Computed values

crystal  symmetry  case  functional  remark  result  measured
CsCl-type AuY  -  -  DFT (r2SCAN)  -  volume 23.1 A^3/atom  volume = 22.54 Å³/atom (diffraction)
barium copper selenide BaCu<sub>2</sub>Se<sub>2</sub>  I4/mmm, no. 139  (001) plane strained biaxially by -1%  DFT (r2SCAN)  -  energy difference ΔE with respect to the unstrained lattice 1.546 meV/atom; average in-plane stress (tensile positive) -1.065 GPa  -
wurtzite ZnTe  P63mc  at 1.5 GPa  DFT (PBEsol)  -  lowest zone-center optical phonon frequency (negative if imaginary) 36.88 cm-1; average lattice thermal conductivity at 300 K 16.97 W/m·K; in-plane (⊥ c) lattice thermal conductivity at 300 K 16.89 W/m·K; average lattice thermal conductivity of the isotopically pure crystal at 300 K 17.73 W/m·K  ZnTe (F-43m) at ambient pressure: thermal conductivity = 0.18 W/(cm K), or 18 W/(m K) (300 K, lattice part); ZnTe (cubic, F-43m) at ambient pressure: thermal conductivity = 0.18 W/(cm K) (300 K)
PdAl intermetallic  P2<sub>1</sub>3, no. 198  -  DFT (PBEsol)  -  intrinsic resistivity at 300 K 14.1 μΩ cm  -
layered perovskite Sr<sub>2</sub>TiO<sub>4</sub>  -  -  DFT (PBEsol)  -  theoretical smallest valence-to-conduction band gap at the same k-point 2.142 eV  -
In<sub>2</sub>PSb  P-4m2, no. 115  -  revTPSS  -  volume 30.2 A^3/atom  -
fcc Ag  -  +1.5% biaxial strain parallel to (001), zero out-of-plane strain  PBEsol+SOC  -  theoretical energy band gap 0.00 eV  unstrained Ag (Fm-3m): band gap = 0 eV (a metal, no gap)
hafnium germanide Hf<sub>2</sub>Ge  I4/mcm, no. 140  (001) plane strained biaxially by +1.5%  DFT (PBEsol)  doubtful  energy difference ΔE with respect to the unstrained lattice 7.736 meV/atom  -
thallium yttrium sulfide TlYS<sub>2</sub>  R-3m, no. 166  with the lattice vectors of TlBiS<sub>2</sub>  PBE0@PBE  -  theoretical smallest valence-to-conduction band gap at the same k-point 3.556 eV  -
NaCl-type YAs  -  (001) plane strained biaxially by -3%  DFT (PBEsol)  -  energy difference ΔE with respect to the unstrained lattice 32.26 meV/atom; average in-plane stress (tensile positive) -7.852 GPa  -
TiSi<sub>2</sub>C<sub>3</sub>  I-4m2, no. 119  (001) plane strained biaxially by +0.5%  DFT (PBEsol)  -  energy difference ΔE with respect to the unstrained lattice 0.521 meV/atom; average in-plane stress (tensile positive) 1.660 GPa  -
antifluorite Li<sub>2</sub>Se  -  -  DFT (PBEsol)  without LO-TO splitting  highest Γ-point phonon frequency 352 cm-1  -